Simulation summary

CrGe2F6 (P-1), sheet, 2 layers; r2SCAN+rVV10; net spin moment 0.4 Bohr magnetons per atom
Ir$_{4}$Sb$_{3}$AsS$_{4}$ (R3); HSE06 hybrid DFT; calculated electronic band gap 2.0 eV
TbZrSb (terbium zirconium antimonide) (I4/mmm); DFT (PBEsol); cell parameter a 4.227 Å; unit-cell parameter c 16.51 Å; density 8.376 g/cm³; avg. NN distance r$_{NN}$ 3.034 Å; shortest interatomic distance 2.989 Å [experiment: a = 4.251 Å (powder X-ray diffraction)]
SrCuGaN (strontium copper gallium nitride) (P4/nmm); r2SCAN meta-GGA; cell volume per atom 17 Å³/atom
W$_{3}$Mo$_{2}$ intermetallic (R$\bar{3}$m), (0001) face, 9.1 Å film; MS-PBEl (remark: doubtful: it includes the strain energy of another functional's geometry); specific surface energy 3.7 J/m²
Ba2ZrMnO6 (Fm-3m); TASK (remark: not the ground state); net spin moment 0.3 Bohr magnetons per atom
Au$_{4}$In$_{3}$Sb (gold indium antimonide) (Cm); RPA@r2SCAN (remark: doubtful: it includes the strain energy of another functional's geometry); formation energy -0.2 eV/atom
MnFeSi (manganese iron silicide) (P3m1), point defect Mn$_\text{Fe}^{0}$ (next to 2 Mn and 6 Si), 36-atom cell; r2SCAN meta-GGA (remark: not the ground state; doubtful); average displacement of first-nearest-neighbor atoms away from the defect site 0.057 Å; maximum host-atom displacement Δr$_{max}$ 0.069 Å
SrLaNiO$_{4}$ (strontium lanthanum nickel oxide) (I4mm), (100) face, 5.7 Å film; HSE12; largest on-site spin moment 1.473 μ_B
Cs$_{2}$AgAuCl$_{4}$F$_{2}$ (Fmmm); r2SCAN meta-GGA (remark: doubtful: the cell and its end members may not have kept one structure); energy of mixing ΔE$_{mix}$ (reference states: Cs$_{2}$AgAuF$_{6}$ and Cs$_{2}$AgAuCl$_{6}$, both in space group I4/mmm) 27.22 meV/atom
Ta$_{2}$WMo intermetallic (P4/mmm), (110) face, 6.8 Å film; WC (remark: doubtful: it includes the strain energy of another functional's geometry); specific surface energy 3.3 J/m²
3R-AgInO$_{2}$, point defect P$_\text{In}$, 1 in 7; r2SCAN meta-GGA; cell parameter a 3.204 Å; unit-cell parameter c 19.28 Å; doped-site bond distance d$_{avg}$, averaged over the 6 nearest neighbours 1.760 Å; volume change per atom -3.198 %
LaRuSn intermetallic (C2/m), (001) face, 19.9 Å film; r2SCAN meta-GGA; specific surface energy 0.8 J/m²
AlB2-type BaGa$_{2}$ (P6/mmm), point defect H$_\text{i}^{0}$, 24-atom cell; OFR2; DOS near E$_{F}$ (about ±0.4 eV) 0.521 states/eV per atom
Nb4Co3 (P6/mmm); DFT (PBEsol); DOS near E$_{F}$ (about ±0.4 eV) 1.086 states/eV per atom; shear modulus (VRH average) 115.0 GPa; modulus of elasticity (Hill average) 294.9 GPa; c$_{11}$ 415.7 GPa; c$_{12}$ 136.2 GPa; c$_{13}$ 124.0 GPa
SnCdSe$_{2}$ (tin cadmium selenide) (R3m); HSE06+D3 (remark: doubtful: two programs disagree under rev-vdW-DF2); cell parameter a 4.186 Å; unit-cell parameter c 24.34 Å